Calculated properties

With PBEsol, we obtain for spinel Al2CdSe4 a hole effective mass mh* harmonically averaged over directions of 0.530 m₀. With LDA, we obtain for Cl2 I1 K3 in P-6m2, no. 187 (P = 4 GPa) a relative volume change of -13.11 %. With r²SCAN, we obtain for C1 O4 Si1 in I41md, no. 109 a volume per atom of 9.5 Å³ per atom. Calculations on zincblende magnesium telluride with PBEsol yield an orientationally averaged electronic relative permittivity εr,∞ of 5.604, a n∞ (orientational average) of 2.367 and an optical birefringence (extraordinary minus ordinary) of 0.000. With PBE, we obtain for Mg1 O2 Zn1 in P3m1, no. 156 (under biaxial strain of +0.75% in the (11-20) plane) a theoretical direct band gap of 1.668 eV. Experiment gives Mg1 O2 Zn1 (alloy, P63mc) a band gap of 4.5 eV (film). Calculations on WMo3S8 in Cm (+2% uniaxial strain along [010]) with vdW-DF-cx yield an energy difference ΔE with respect to the unstrained lattice of 4.519 meV atom⁻¹ and a uniaxial stress (+ tensile, − compressive) of 4.068 GPa. Calculations on C2 In1 Nb1 in P63mc, no. 186 (under biaxial strain of +2.4% in the (11-20) plane) with HSE06@PBE yield a theoretical direct band gap of 1.665 eV. With PBE, we obtain for Mn2ZrTiO6 in R3 (-0.75% biaxial strain in the (0001) plane) a magnetic moment per atom of 0.00 μB/atom. With PBEsol, we obtain for Ba2SrTi3O9 in Cmmm (+1% biaxial strain in the (001) plane) a volume per atom of 12.4 Å³ per atom. Calculations on Ba1 Cu1 Mn1 O5 Y1 in P4mm, no. 99 with PBE yield a near-Fermi-level density of states (DOS, window half-width ≈ 0.2 eV) of 0.228 states/eV per atom, a spin polarisation in the vicinity of the Fermi level of 68.65 % and a max. atomic spin moment ms of 3.269 μB. Calculations on a free-standing 2D crystal of Br1 I1 Nb1 O1 (biaxial in-plane strain ε = +3%) with PBE yield an average distance from each atom to its closest neighbor of 2.272 Å and a thickness excluding van der Waals radii of 4.519 Å. Calculations on Ca1 O6 Sn1 Zr2 in P4/mmm, no. 123 with PBEsol yield a volume per atom of 13.9 Å³ per atom. With rVV10, we obtain for La1 S4 V1 in P2/m, no. 10 a magnetic moment per atom of 0.32 μB/atom. Calculations on Pt1 S1 Te1 in P3m1, no. 156 (P = 1 GPa) with PBE+D3(BJ) yield a near-Fermi-level density of states (DOS, window half-width ≈ 0.2 eV) of 0.260 states/eV per atom and a mean Fermi speed of 4.937 10⁵ m/s. Calculations on platinum ditelluride (PtTe2) in P-3m1, no. 164 with vdW-DF-cx yield a volume per atom of 25.2 Å³ per atom. In experiments on PtTe2 (P-3m1), the volume is 24.43 Å³/atom (diffraction). With PBE, we obtain for Bi1 O6 Pb2 Sc1 in Fm-3m, no. 225 a lowest ω_opt(Γ) (< 0 if imaginary) of -169.8 cm^-1. Calculations on ScTiIr4 in F-43m with PET-MAD-S 1.6 (machine-learned potential) yield a longitudinal sound speed in the polycrystalline material of 4.993 km/s, a transverse wave speed cT in a polycrystalline solid of 2.520 km/s and a Debye temperature from elastic wave velocities of 332.4 K. Calculations on a free-standing 2D crystal of H8 Mg1 Y2 with LDA (remark: without LO-TO splitting) yield an ω_max(Γ) of 1755 cm^-1. Calculations on a sheet of HfZrSn2Se8 (+3% biaxial strain in its plane) with revPBE yield a work function of 5.78 eV. With PBEsol, we obtain for Ag2 C4 N4 S4 Zn1 in C2/c, no. 15 (+1.5% uniaxial strain parallel to [100]) (remark: doubtful) a hole effective mass mh* harmonically averaged over directions of 3.944 m₀. Calculations on Al2 B1 Ga1 N4 in P3m1, no. 156 (P = 9 GPa) with MACE-MPA-0 (machine-learned potential) yield a volume per atom of 9.3 Å³ per atom. With PBE, we obtain for S6 Sn1 Sr2 V1 in P-3m1, no. 164 a near-Fermi-level density of states (DOS, window half-width ≈ 0.2 eV) of 0.337 states/eV per atom, a spin polarisation in the vicinity of the Fermi level of 94.66 % and a max. atomic spin moment ms of 1.072 μB. Calculations on NiSi2 in Fm-3m with BLYP yield a near-Fermi-level density of states (DOS, window half-width ≈ 0.2 eV) of 0.322 states/eV per atom and a mean Fermi speed of 7.387 10⁵ m/s. With LDA, we obtain for rhombohedral elemental antimony in R-3m, no. 166 (biaxially strained by +2% in the (0001) plane, cell otherwise fixed) (remark: without LO-TO splitting) an ω_max(Γ) of 143 cm^-1. As measured, unstrained Sb (R-3m) has a highest zone-centre phonon of 155.8 cm⁻¹ (single crystal, 7 K, femtosecond pump-probe reflectivity).